Compound, Space group, measured, Functional, Density of states within about 0.4 eV of the Fermi level [states/eV per atom], Spin polarisation near the Fermi level [%], Largest spin moment on one atom [μB]
L12 Pd3Fe, "Pm-3m, No. 221", "ordered moment 3 μB (for Fe, neutron diffraction)", AM05, 0.984, -49.52, 3.317